Calculated properties

Hf3Ti2N5 (space group R-3m), +1% [0001] uniaxial strain by PBE -> average volume per atom 10.9 Å3/atom
6H-ZnSe by PBEsol -> average volume per atom 22.3 Å3/atom; vs experiment: ZnSe (F-43m): volume 22.55 Å³/atom (diffraction)
rock-salt SnTe by PW91 -> average volume per atom 32.6 Å3/atom; vs experiment: volume 31.55 Å³/atom (diffraction)
Ni11Ge2Se4 (space group P4mm), (001) plane strained biaxially by +2.4% by rev-vdW-DF2 -> average volume per atom 14.2 Å3/atom